ScNbIr2Bi2 [I-42d] was studied in r²SCAN+rVV10, where its cell volume per atom equals 21.3 Å3/atom.
FeCoGaSi [F-43m] was studied in r²SCAN, quasi-harmonic to first order, where its r²SCAN orientation-averaged coefficient of linear thermal expansion at 300 K equals 13.9 10⁻⁶/K, its r2SCAN average linear TEC in the range 300–1000 K equals 15.0 10⁻⁶/K, its r2SCAN-calculated mean Grüneisen constant at 300 K equals 2.30 and its r2SCAN thermal pressure coefficient at 300 K equals 7.77 MPa/K.
Within rev-vdW-DF2, MoBr2F [C2/m] is found to have a theoretical density of 4.98 g/cm^3 and a decomposition energy (negative if stable) of 45 meV/atom.
Within r²SCAN+rVV10, BaSrTh2N4 [P6_3/mmc] is found to have a cell volume per atom of 18.8 Å3/atom.
K3Ga4Al5 [I-4m2] was studied in DFT-r2SCAN, where its cell volume per atom equals 24.8 Å3/atom.
Within DFT-r2SCAN, NaBP2O7 [Aem2] is found to have an optical dielectric constant of 2.08.
Within r²SCAN+D4, Ta2O3BrCl3 [C2/m] is found to have a lowest optical phonon frequency of 30 cm-1, a maximum zone-center phonon frequency with LO-TO splitting of 954 cm-1, a total width Δω of the hyperbolic spectral ranges of 651 cm-1 and a wavenumber of the lowest infrared-active vibration of 39 cm-1.
WSCl4 [I4/m] was studied in r²SCAN+rVV10, where its E_f equals -0.85 eV/atom.
pyrite-type MgF2 was studied in DFT-r2SCAN, where its pressure coefficient of the highest zone-center phonon frequency equals 5.27 cm⁻¹ per GPa, its mode Grüneisen parameter γi for the highest zone-centre optical mode equals 1.31, its dω/dP of the highest Raman-active mode equals 4.89 cm⁻¹ per GPa, its lowest Grüneisen coefficient of Brillouin-zone-centre vibrations with frequencies exceeding 50 cm⁻¹ equals -0.91, its bulk modulus B under hydrostatic conditions equals 116 GPa and its highest Γ-point phonon frequency without LO–TO splitting equals 466 cm-1. As measured, MgF2 (rutile, P42/mnm) has a highest zone-centre phonon of 511.2 cm⁻¹ (single crystal, 300 K, Raman spectroscopy).
RbCdZrF7 [Cmcm] was studied in DFT-r2SCAN, where its theoretical density equals 4.34 g/cm^3, its decomposition energy (negative if stable) equals 2 meV/atom and its E_coh per atom equals 4.80 eV/atom.
Within DFT-PBEsol, TbPdP [P6_3/mmc] is found to have a fully quasi-harmonic average linear thermal expansivity at 300 K using the PBEsol functional of 10.3 10⁻⁶/K and a magnitude ratio of negative to positive mode contributions to the CTE at 300 K (PBEsol) of 5 %.
Within DFT-r2SCAN, MoTcSb [F-43m] is found to have a cell volume per atom of 19.1 Å3/atom.